crystal & symmetry & case & method & remark & result & lab value \\
\hline
tetragonal Cs₂CuAuCl₆(100) surface & I4/mmm & slab thickness = 10.7 Å & DFT (PBEsol) & - & ionization energy 5.8 eV & - \\
orthorhombic Ga₂Al₅N₇ & Imm2 & - & hybrid DFT (HSE06) & - & calculated widest gap near the Fermi level 4.355 eV; calculated gap between filled and empty levels 4.355 eV & - \\
AgAl3In2Se8 & P-4 & - & hybrid DFT (HSE06) & - & calculated band gap 1.4 eV & - \\
hexagonal TaVSi & P6̄2m & neutral vanadium on the Ta site, 27-atom supercell, referenced to the pure elements & DFT (r2SCAN) & doubtful & formation energy 0.6 eV & - \\
SrTiO3 & R-3 & (10-11) surface, 4.4 Å film & PET-OMat-S (machine-learned potential) & - & surface energy 0.5 J/m2 & - \\
α-strontium metatantalate & - & - & hybrid DFT (HSE06) & - & calculated widest gap near the Fermi level 4.816 eV; calculated gap between filled and empty levels 4.816 eV & band gap = 4.4 eV (powder, diffuse-reflection absorption spectroscopy) \\
orthorhombic ordered In₀.₇₅Ga₀.₂₅Sb & Amm2 & - & DFT (r2SCAN) & - & formation energy -0.2 eV/atom & - \\
tetragonal SrRu₂Ge₂(101) surface & I4/mmm & slab thickness = 7.9 Å & OFR2 & doubtful: it includes the strain energy of another functional's geometry & surface energy 1.7 J/m2 & - \\
monoclinic Fr₃YLu₂S₆ & C2/m & - & PET-MAD-S 1.6+D3(BJ) (machine-learned potential) & - & transverse speed of sound in a polycrystal 2.034 km/s; elastic Debye temperature 219.7 K & - \\
monoclinic YScN₂ & C2/m & neutral vacant Y site (VY) (site 1 of 2), calculated in a cell of 32 atoms & hybrid DFT (HSE06) & - & calculated widest gap near the Fermi level 1.524 eV; calculated gap between filled and empty levels 0.000 eV & - \\
rhombohedral La₈Ge₃Se₅ & R3̄m & substitutional S on the Se site (SSe) (site 1 of 3), 1 out of 10 & HISS & - & density of states within about 0.4 eV of the Fermi level 0.224 states/eV per atom & - \\
tetragonal K₄LiAg₃Se₄ & I4̄2m & - & DFT (LDA) & - & energy of mixing from KAgSe and KLiSe in the P4/nmm structure -5.823 meV/atom & - \\
Sc8Se & P-62m & neutral Sc vacancy (13-fold site), 27-atom cell, Se-rich & MACE-MPA-0 (machine-learned potential) & - & formation energy 1.4 eV & - \\
monoclinic Zr₃FeCu(100) surface & C2/m & slab thickness = 3.9 Å & DFT (r2SCAN) & - & surface energy 1.8 J/m2 & - \\
Zr₃RuO & - & film, in (110) orientation,, about 9 Å thick, orientation given in the ordered crystal's axes, with tin in place of the outermost zirconium & DFT (LDA) & - & work function 4.3 eV & - \\
tetragonal Fe₈Al & I4/mmm & substitutional Pt on the Fe site (PtFe) (next to 1 Al and 13 Fe), 1 out of 24 & HSEsol & - & density of states within about 0.4 eV of the Fermi level 0.384 states/eV per atom; spin polarisation near the Fermi level -45.21 %; net spin moment of the cell 65.49 μB; largest spin moment on one atom 3.063 μB & - \\